{"compound": "GeSb2Se2Te2", "system": "sheet, +1.2% biaxial strain in its plane", "method": "DFT-PBE", "strain-induced change in total energy [meV atom⁻¹]": 2.114, "mean normal membrane stress (tension positive) [N/m]": 1.296}
{"compound": "Ti3Co3GeSi2", "space_group": "#189", "system": "(0001) biaxial strain, ε∥ = +1.6%, ε⊥ = 0", "method": "MACE-MPA-0 (machine-learned potential)", "strain-induced change in total energy [meV atom⁻¹]": 7.686, "mean biaxial stress (tension positive) [GPa]": 5.511}
{"compound": "MnSe", "space_group": "#166", "system": "constrained to the MnS lattice", "method": "WC+U", "largest single-site spin moment (m_max) [μ_B]": 4.334}
{"compound": "monoclinic CoGe", "system": "(001) biaxial strain, ε = +3%", "method": "DFT-PBE", "cell volume per atom [A^3/atom]": 14.0}
{"compound": "Ge6C5", "space_group": "#12", "method": "DFT-PBEsol", "E_f [eV atom⁻¹]": 1.07}
{"compound": "cubic SrRuO3", "space_group": "Pm-3m", "system": "at 12 GPa", "method": "DFT-HSE06", "remark": "not the ground state", "calculated bandgap [eV]": 0.00, "experimental value": "SrRuO3 (Pnma) at ambient pressure: band gap = 0 eV (a metal, no gap)"}
{"compound": "GeBi2SeTe3", "system": "nanosheet", "method": "WC", "remark": "doubtful: the gap is so narrow that the bands may be crossed or inverted", "calculated minimum direct band gap [eV]": 0.491}
{"compound": "Nb3CN2", "space_group": "#164", "system": "(0001) biaxial strain, ε = -2.4%", "method": "DFT-PBE", "calculated bandgap [eV]": 0.00}
{"compound": "zinc-blende InP", "space_group": "#216", "system": "(001) biaxial strain, ε = -4.5%", "method": "DFT-PBE", "calculated bandgap [eV]": 0.48, "experimental value": "unstrained InP (F-43m): band gap = 1.35 eV (300 K)"}
{"compound": "InSb3STe2Se3", "space_group": "Cm", "method": "r2SCAN+D3(BJ)", "remark": "doubtful: it includes the strain energy of another functional's geometry", "E_f [eV atom⁻¹]": -0.25}
{"compound": "isoferroplatinum (Pt3Fe)", "method": "PW91", "remark": "without LO-TO splitting", "maximum zone-center phonon frequency (no LO-TO splitting) [cm^-1]": 173}
{"compound": "MnFePt6", "space_group": "Fm-3m", "method": "SevenNet-l3i5 (machine-learned potential)", "cell volume per atom [A^3/atom]": 15.1}
{"compound": "WMoSe4", "system": "sheet, -1% biaxial strain in its plane", "method": "Stillinger-Weber (force field)", "strain-induced change in total energy [meV atom⁻¹]": 2.896, "mean normal membrane stress (tension positive) [N/m]": -1.510}
{"compound": "FeCo2Si", "space_group": "#225", "system": "(001) biaxial strain, ε = -1%", "method": "DFT-PBEsol", "net magnetic moment μ [Bohr magnetons per atom]": 1.30, "experimental value": "unstrained FeCo2Si (L2_1 Heusler, Fm-3m): saturation moment per atom = 1.492 μB (5 K, SQUID magnetometry)"}
{"compound": "TaO2H", "space_group": "#123", "method": "SevenNet-0 (machine-learned potential)", "E_f [eV atom⁻¹]": -1.82}
{"compound": "AlNbO4", "space_group": "Cmmm", "method": "DFT-PBE", "remark": "without LO-TO splitting", "maximum zone-center phonon frequency (no LO-TO splitting) [cm^-1]": 806}
{"compound": "Ca2LaRuO6", "space_group": "#148", "method": "DFT-PBEsol", "remark": "not the ground state; doubtful", "hole effective mass mh* harmonically averaged over directions [m0]": 2.620}
{"compound": "Cs3SbAsBr9", "space_group": "#156", "method": "HSE06@PBE", "calculated bandgap [eV]": 2.67}
{"compound": "S", "space_group": "#152", "method": "PET-MAD-S 1.6+D3(BJ) (machine-learned potential)", "elastic stiffness constant C44 [GPa]": 7.77, "Poisson's ratio (Voigt–Reuss–Hill average)": 0.286, "experimental value": "S (amorphous, glassy): Poisson's ratio = 0.379 (273 K)"}
{"compound": "GaSe", "system": "sheet, +1.5% uniaxial strain along a shortest lattice vector", "method": "DFT (LDA)", "electron effective mass [m0]": 0.14}
{"compound": "BiSbO2Te2", "space_group": "Cmmm", "system": "on the lattice of BiSbO2Se2", "method": "DFT-PBE", "near-Fermi-level density of states (DOS, window half-width ≈ 0.2 eV) [states/eV per atom]": 0.347}
{"compound": "Ta2O5", "space_group": "#139", "method": "DFT-PBEsol", "cell volume per atom [A^3/atom]": 18.6, "experimental value": "Ta2O5 (Pmmm): volume = 12.73 Å³/atom (diffraction)"}
{"compound": "ordered CdS0.125Te0.875", "space_group": "#47", "method": "PET-OMat-S (machine-learned potential)", "cell volume per atom [A^3/atom]": 27.9}
{"compound": "ordered Cd0.5Zn0.5S", "space_group": "#156", "system": "(0001) biaxial strain, ε = +1%", "method": "DFT-PBEsol", "static εr": 9.6}
{"compound": "Hf3ZrCN3", "space_group": "#160", "system": "-0.5% [0001] uniaxial strain", "method": "DFT-PBE", "lattice parameter a [Å]": 3.244, "lattice constant c [Å]": 31.59, "mass per unit volume [g/cm^3]": 11.78, "nearest-neighbor distance averaged over all atoms [Å]": 2.267, "shortest Zr–neighbor distance in the first coordination shell [Å]": 2.303, "longest Zr–X distance (X = first-shell neighbor) [Å]": 2.353}
{"compound": "ordered W0.5Mo0.5", "space_group": "#65", "system": "+1.5% [001] uniaxial strain", "method": "LAK", "softest optical mode frequency at q = 0 (negative if unstable) [cm^-1]": 111.6}
{"compound": "cubic perovskite CsCaCl3", "space_group": "#221", "method": "DFT-PBE", "Poisson's ratio (Voigt–Reuss–Hill average)": 0.265, "polycrystalline longitudinal elastic wave velocity vl [km/s]": 3.850, "polycrystalline transverse sound velocity [km/s]": 2.177, "Debye temperature from elastic wave velocities [K]": 225.5}
{"compound": "ordered Mg0.6Zn0.4O", "space_group": "#139", "method": "DFT (LDA)", "cell volume per atom [A^3/atom]": 9.4}
{"compound": "CdHgS2", "space_group": "P3m1", "system": "+0.75% biaxial strain in the (0001) plane", "method": "DFT-PBEsol", "softest optical mode frequency at q = 0 (negative if unstable) [cm^-1]": 32.81}
{"compound": "ordered ZnS0.25Se0.25Te0.5", "space_group": "#123", "method": "SevenNet-l3i5 (machine-learned potential)", "Hill-averaged shear modulus GH [GPa]": 24.83, "VRH-averaged elastic modulus E [GPa]": 65.09, "elastic stiffness constant C11 [GPa]": 98.01, "elastic stiffness constant C12 [GPa]": 43.20, "elastic stiffness constant C13 [GPa]": 42.10, "elastic stiffness constant C33 [GPa]": 71.87}
{"compound": "TaAl", "space_group": "#123", "method": "DFT-PBEsol", "E_f [eV atom⁻¹]": -0.22, "experimental value": "TaAl (phase not stated): formation enthalpy = -19.2 kcal/mol, or -0.416 eV/atom (298 K)"}
{"compound": "TaNb3N4", "space_group": "C2/m", "method": "PET-OMat-S (machine-learned potential)", "softest optical mode frequency at q = 0 (negative if unstable) [cm^-1]": -98.04}